DFT results

| Compound | Symmetry | Theory | Result | experimental value |
|---|---|---|---|---|
| KV₂O₄(IO₃)₃ | Ima2 | SCAN | unit-cell parameter a 13.772 Å; b lattice parameter 10.215 Å; cell parameter along the c axis 7.997 Å | a = 14.136, b = 10.201, c = 8.064 Å (293 K, diffraction, on the paper's own axes) |
| cubic potassium metaniobate | - | LDA | unit-cell parameter a 3.954 Å | a = 4.02 Å (perovskite, cubic perovskite cell) |
| pyrite-type nickel diselenide | Pa3̄ | vdW-DF2 | site-resolved spin magnetic moment of Ni 0.72 μB | - |
| LaTe₃ (lanthanum tritelluride) | Cmcm | HSE06+D3 | unit-cell parameter a 4.345 Å; b lattice parameter 25.471 Å; cell parameter along the c axis 4.334 Å | a = 4.392, b = 26.245, c = 4.417 Å (powder XRD, on the paper's own axes) |